DFT results

At the revTPSS level, Bi substituting for Ca in CaMg3O4 (Cmmm) (1 in 6) shows a net spin moment of the cell of 1 μB and a largest spin moment on one atom of 0.301 μB.
According to r²SCAN+D4, the point defect As(Se) in ZnCu2Sr2O2Se2 (No. 139) (doped with 10% arsenic) has a calculated widest gap near the Fermi level of 1.222 eV and a calculated gap between filled and empty levels of 0.000 eV. In experiments on undoped ZnCu2Sr2O2Se2 (I4/mmm), the band gap is 2.2 eV.
According to hybrid DFT (HSE06), the point defect Cd(Fe) in FeMgC2O6 (No. 148) (1 of 4 replaced) has a net spin moment of the cell of 12 μB and a largest spin moment on one atom of 3.655 μB.
According to DFT (r2SCAN), the (11-20) surface of In2CuNi2 (No. 156) (thickness t = 8.4 Å) has a density of states within about 0.2 eV of the Fermi level of 0.598 states/eV per atom.